First-principles data

At the MS2 level, Hg₂Cd₂S₃Se [Pmm2] shows a m_e* of 0.05 m_0.
At the vdW-DF-cx level, Ti₃AgSe₆ [P3̄m1] (remark: doubtful: it includes the strain energy of another functional's geometry) shows a formation energy from the elements of -0.99 eV atom⁻¹.
According to PBEsol, W₂MoTa [P2/m] has a mean atomic volume of 16.0 Å³/atom.
According to MACE-MPA-0 (machine-learned potential), TaZr₃Ba₄O₁₂ [Im3̄m] has a compression modulus of 150 GPa.
According to PBE+D3(BJ), MgH₄ZnO₄ [P2/m] (+1.2% biaxial strain in the (100) plane) has a static k value of 8.4.
At the rSCAN level, a freestanding sheet of indium monosulfide (InS) (-0.5% biaxial strain in its plane) shows a m_e* of 0.38 m_0.
According to PBEsol, Sn₇Si₅ [P3m1] (+2.4% uniaxial strain along [11-20], other dimensions held) has a mean nearest-neighbour distance of 2.603 angstrom, a shortest Sn nearest-neighbour distance of 2.612 angstrom and a maximum distance from Sn to its first-shell neighbors of 2.803 angstrom.
According to LDA (VWN), MoTiTe₄ [P6̄m2] (+2.25% shear strain between [1-100] and [11-20]) has an electronic density of states near the Fermi level (within about 0.2 eV) of 0.371 states/eV per atom.
At the vdW-DF-cx level, LiSbO₂ [P4mm] (+1.6% uniaxial strain along [110]) (remark: doubtful: it relaxed to a cell whose proportions differ from the given one's by over 8%) shows a strain-induced change in total energy of 2.118 meV per atom and a σ_uniaxial (tensile > 0) of 2.980 GPa.
According to PBEsol, β-quartz silica (+2.4% biaxial strain in the (10-10) plane, other dimensions held) has a theoretical E_g of 5.18 eV. In the lab, unstrained SiO2 (quartz, P3121) shows a band gap of 9.0 eV (approximate).
At the PBEsol level, a freestanding sheet of HfSeTe (+6% biaxial strain in its plane) (remark: without LO-TO splitting) shows an ω_max(Γ) of 185 cm⁻¹.
At the r2SCAN+D3(BJ) level, PtTe2 [P-3m1] shows a ρ of 10.10 g/cc, a mean nearest-neighbour distance of 2.700 angstrom, an a-axis length of 4.041 angstrom, a c-axis lattice parameter of 5.232 angstrom and an average distance from the Te site to its 3 nearest neighbors of 2.700 angstrom. Experiment gives PtTe2 (P-3m1) a density of 10.16 g/cm³ (moncheite) and a = 4.026, c = 5.221 Å (Cd(OH)2 type, 293 K, X-ray powder diffraction).
According to PBEsol, Cd₆S₂Se₃Te [P31m] (+2.4% uniaxial strain along [0001]) has a theoretical smallest direct gap of 0.629 eV.
At the PBEsol level, KCuH3 [Pm-3m] shows a frequency of the lowest Γ-point optical mode (negative values denote imaginary frequencies) of 193.6 cm⁻¹.
According to PBEsol, ilmenite-type manganese metastannate (+1.5% shear strain between [11-20] and [0001]) (remark: not the ground state) has a mean nearest-neighbour distance of 2.063 angstrom, a shortest O nearest-neighbour distance of 2.057 angstrom and a maximum distance from O to its first-shell neighbors of 2.344 angstrom.
According to vdW-DF, ZrPbBa₂O₆ [P4/mmm] has a m_e* of 0.29 m_0.
At the PBE level, GeSiN₂O [Cm] (+3% biaxial strain in the (001) plane) shows a mean in-plane stress σ_∥ (positive = tensile) of 8.405 GPa.
At the PBEsol level, rocksalt zinc telluride [Fm3̄m] shows an elastic stiffness coefficient c44 of 17.08 GPa, a Poisson's ratio (Hill) of 0.343, an isotropic aggregate V_P of 3.655 km/s, a polycrystalline transverse sound velocity of 1.785 km/s and an elastic Debye temperature θ_D of 210.8 K. In experiments on ZnTe (F-43m), the Poisson's ratio is 0.3, the longitudinal speed of sound is 3.8 km/s (298 K) and the Debye temperature is 220 K (from elastic constants, from measured elastic constants).
According to PBEsol, wurtzite magnesium telluride (-2% biaxial strain in the (11-20) plane) has a theoretical E_g of 2.37 eV. Measurements on unstrained MgTe (β, wurtzite, P63mc) find a band gap of 3.49 eV (direct).
According to PBE0@PBE, Zr₃SiO₈ [P2/m] (on the lattice of Sn3SiO8) has a theoretical E_g of 5.51 eV.
According to PBE, rocksalt sodium chloride [Fm3̄m] has an a-axis length of 5.710 angstrom, a ρ of 2.085 g/cc and a mean nearest-neighbour distance of 2.855 angstrom. Measurements on NaCl (Fm-3m) find a = 5.64 Å (298 K) and a density of 2.17 g/cm³ (rock salt).
According to SevenNet-l3i5 (machine-learned potential), Ca2ZrSnO6 [P4/mmm] (remark: without LO-TO splitting) has an ω_max(Γ) of 819 cm⁻¹.
According to HSE06, rock-salt CsBr [Fm-3m] has a theoretical E_g of 5.62 eV. Experimentally, CsBr (Pm-3m) has a band gap of 7.3 eV.
According to SevenNet-l3i5+D3(BJ) (machine-learned potential), MgCdZn3O5 [R3m] has a frequency of the lowest Γ-point optical mode (negative values denote imaginary frequencies) of 38.19 cm⁻¹.